Computed values

kesterite-type CZTS, (001) biaxial strain, ε = +3.6% by DFT-LDA => atomic volume 19.3 Å3/atom [experimental value: unstrained Cu2ZnSnS4 (I-4): volume 20.02 Å³/atom (293 K, diffraction)]
scandium aluminate (R32, no. 155) by MS1 => atomic volume 10.2 Å3/atom [experimental value: ScAlO3 (Pnma): volume 9.30 Å³/atom (diffraction)]
Y₄C₂SbAs (P-6m2, no. 187) by MS-PBEl => atomic volume 21.4 Å3/atom
In₄Ga₃P₂As₅ (R3m, no. 160) by DFT (r2SCAN) => atomic volume 25.3 Å3/atom
ordered Ga₀.₅Al₀.₅P (P2₁/m, no. 11) by DFT (r2SCAN) => atomic volume 20.7 Å3/atom
tantalum monoxide (R-3m, no. 166) by vdW-DF3-opt1 => atomic volume 10.9 Å3/atom [experimental value: TaO (Fm-3m): volume 10.81 Å³/atom (diffraction)]
YRh2Sn (I4/mmm) by AM05 => atomic volume 17.5 Å3/atom
intermetallic MgNiPtZn (F-43m, no. 216) by SCAN => atomic volume 13.3 Å3/atom
rubidium actinium lanthanum selenide Rb₂AcLaSe₄ (P2/m, no. 10) by hybrid DFT (HSE06) => atomic volume 35.5 Å3/atom
AlBP₂ (P3m1, no. 156), +1% axial strain in the [1-100] direction by MS1 => atomic volume 16.1 Å3/atom
ordered Ba₀.₂₅Sr₀.₇₅HP (Imm2, no. 44) by rev-vdW-DF2 => atomic volume 23.1 Å3/atom
intermetallic Ta₃VW₄ (P4/mmm, no. 123) by DFT (r2SCAN) => atomic volume 16.2 Å3/atom
barium oxide (F-43m, no. 216) by DFT (PBEsol) => atomic volume 25.1 Å3/atom
Y₂AgP₂O (C2/m, no. 12) by DFT (r2SCAN) => atomic volume 18.7 Å3/atom
Sr₃SSe₂ (Immm, no. 71) by DFT (r2SCAN) => atomic volume 29.8 Å3/atom
intermetallic Ba₂Mg₃In (R-3m, no. 166) by SevenNet-0 (machine-learned potential) => atomic volume 33.1 Å3/atom
ordered Ba₂.₅Sr₀.₅BPO₃ (P-6m2, no. 187) by DFT (PBEsol) => atomic volume 20.9 Å3/atom
potassium azide (R-3m, no. 166) by mBEEF => atomic volume 20.5 Å3/atom [experimental value: KN3 (I4/mcm): volume 16.62 Å³/atom (diffraction)]
scandium aluminum iron oxide Sc₆AlFeO₂ (Fm-3m, no. 225) by MACE-MPA-0 (machine-learned potential) => atomic volume 17.2 Å3/atom
PbCdSn2Se4 (P2/m), -1.5% uniaxial strain along [100] by DFT (PBEsol) => atomic volume 25.8 Å3/atom
Mg2C3 (C2/m), +3% biaxial strain in the (100) plane by HISS => atomic volume 11.1 Å3/atom
LiLuC₂O₆ (R-3, no. 148) by rMS-RPBEl => atomic volume 11.2 Å3/atom
GaAl3Sb2As2 (Pmm2) by vdW-DF2 => atomic volume 28.6 Å3/atom
intermetallic AuIn₂ (Fm-3m, no. 225), (110) biaxial strain, ε = -0.5% by r2SCAN+SOC => atomic volume 23.4 Å3/atom [experimental value: unstrained AuIn2 (Fm-3m): volume 22.91 Å³/atom (diffraction)]
intermetallic NbPtCu₄ (F-43m, no. 216), (110) biaxial strain, ε = +1.6% by MS-PBEl => atomic volume 12.9 Å3/atom
CrGa2 (P6/mmm) by OFR2 => atomic volume 14.7 Å3/atom
cadmium zirconate (Pnma, no. 62) by SevenNet-0 (machine-learned potential) => atomic volume 13.1 Å3/atom
Na₃H₂At (I4/mmm, no. 139), (001) biaxial strain, ε = +1% by DFT (r2SCAN) => atomic volume 21.5 Å3/atom
gallium nitride Ga₂N (R-3m, no. 166) by DFT (PBEsol) => atomic volume 12.4 Å3/atom
magnesium calcium oxide MgCa₃O₄ (Pmmm, no. 47) by MACE-MPA-0 (machine-learned potential) => atomic volume 13.1 Å3/atom
scandium monogermanide (Cmcm, no. 63) by PET-MAD-S 1.6 (machine-learned potential) => atomic volume 19.1 Å3/atom
strontium nickel ruthenium silicide SrNiRuSi₂ (F222, no. 22) by PET-OMat-S (machine-learned potential) => atomic volume 17.6 Å3/atom